Computed values

## rhombohedral CoPd5 in No. 155, (0001) in-plane biaxial strain of -3%
PBEsol results
unit cell dimension a: 4.552 angstrom
cell parameter along the c axis: 13.68 angstrom
ρ: 11.99 g/cm^3
mean nearest-neighbour distance: 2.624 angstrom
min. Co–1NN distance: 2.628 angstrom
d_max from Co to its first coordination shell: 2.737 angstrom

## orthorhombic ordered GaP0.2As0.8 in No. 44
r2SCAN results
unit cell dimension a: 3.979 angstrom
cell length b: 19.88 angstrom
cell parameter along the c axis: 5.617 angstrom
ρ: 5.077 g/cm^3
mean nearest-neighbour distance: 2.417 angstrom
min. P–1NN distance: 2.367 angstrom

## triclinic SrAg2GeS2Se2 in No. 1, (010) in-plane biaxial strain of -2%
r2SCAN results
unit cell dimension a: 6.798 angstrom
cell length b: 7.348 angstrom
cell parameter along the c axis: 7.690 angstrom
ρ: 5.171 g/cm^3
mean nearest-neighbour distance: 2.430 angstrom
min. S–1NN distance: 2.217 angstrom

## tetragonal K4WO5 in No. 79
HSE06 results
unit cell dimension a: 8.053 angstrom
cell parameter along the c axis: 5.579 angstrom
ρ: 3.858 g/cm^3
mean nearest-neighbour distance: 2.157 angstrom
min. W–1NN distance: 1.790 angstrom
d_max from W to its first coordination shell: 1.889 angstrom

## monoclinic RuGe in No. 12, +1% strain applied along the [001] axis
PBEsol results
unit cell dimension a: 11.59 angstrom
cell length b: 3.821 angstrom
cell parameter along the c axis: 5.603 angstrom
ρ: 9.599 g/cm^3
mean nearest-neighbour distance: 2.495 angstrom
min. Ru–1NN distance: 2.460 angstrom

## HgSnSTe in P4/mmm, at 2 GPa
r2SCAN results
unit cell dimension a: 4.276 angstrom
cell parameter along the c axis: 5.649 angstrom
ρ: 7.699 g/cm^3
mean nearest-neighbour distance: 2.824 angstrom
avg. NN distance at the Hg site (6 neighbors): 2.957 angstrom

## monoclinic Cu2Ni3Sn2 in No. 12, (001) in-plane biaxial strain of +0.75%
r2SCAN results
unit cell dimension a: 11.47 angstrom
cell length b: 4.057 angstrom
cell parameter along the c axis: 4.855 angstrom
ρ: 8.116 g/cm^3
mean nearest-neighbour distance: 2.437 angstrom
min. Sn–1NN distance: 2.512 angstrom

## tetragonal TiMo7 in No. 123
r2SCAN results
unit cell dimension a: 4.454 angstrom
cell parameter along the c axis: 6.318 angstrom
ρ: 9.533 g/cm^3
mean nearest-neighbour distance: 2.728 angstrom

## double perovskite LiLa2TaO6, pressure: 3 GPa
HSE06 results
unit cell dimension a: 5.576 angstrom
cell length b: 5.726 angstrom
cell parameter along the c axis: 9.635 angstrom
ρ: 7.404 g/cm^3
mean nearest-neighbour distance: 2.070 angstrom
min. Ta–1NN distance: 1.972 angstrom
experimental value: LiLa2TaO6 (P21/c): a = 5.621, b = 5.776 Å (powder X-ray diffraction, on the paper's own axes)

## orthorhombic BaSeBr in No. 71
HSE06 results
unit cell dimension a: 4.638 angstrom
cell length b: 6.217 angstrom
cell parameter along the c axis: 15.46 angstrom
ρ: 4.414 g/cm^3
mean nearest-neighbour distance: 2.982 angstrom

## rhombohedral Cr5Al2CN2 in No. 166, FM
PBEsol results
unit cell dimension a: 2.798 angstrom
cell parameter along the c axis: 45.59 angstrom
ρ: 5.704 g/cm^3
mean nearest-neighbour distance: 2.093 angstrom

## C3H6O in P21/c
r²SCAN+D3(BJ) results
unit cell dimension a: 9.233 angstrom
cell length b: 4.040 angstrom
cell parameter along the c axis: 8.841 angstrom
ρ: 1.182 g/cm^3
mean nearest-neighbour distance: 1.107 angstrom
lattice angle β of the conventional cell: 98.30 °
experimental value: a = 9.473, c = 8.983 Å (100 K, powder X-ray diffraction, on the paper's own axes)